r2SCAN predicts that F6Li2MoNa (R-3) (-3% uniaxial strain along [0001]) has a calculated band-gap energy of 3.12 eV.

PBEsol predicts that HgTlGaSnBr4 (Cm) (remark: doubtful) has a directionally averaged hole effective mass (harmonic mean) of 0.510 m_0.

HSE06 predicts that At2Cs2KNaO (Immm) (remark: doubtful) has a directionally averaged hole effective mass (harmonic mean) of 3.642 m_0.

PBEsol+DMFT gives CoFe4Zr (R3m) a max. long-lived d moment (PM state) of 2.570 Bohr magnetons and a largest instantaneous d-electron local moment of 2.791 Bohr magnetons.

evGW0@r²SCAN gives Al2Ga3N4P (Imm2) a calculated band-gap energy of 1.58 eV.

PBEsol predicts that TmBi2O4Br (P4/mmm) has a total magnetic moment per atom of 0.25 μB per atom.

PBEsol gives Zr4GeSi (I422) (-4.5% biaxial strain in the (100) plane) a softest optical mode frequency at q = 0 (negative if unstable) of 129.3 cm^-1.

PBEsol gives zinc-blende GaN (F-43m) a V/N of 11.4 Å3/atom. In the lab, GaN (P63mc) shows a volume of 11.52 Å³/atom (diffraction).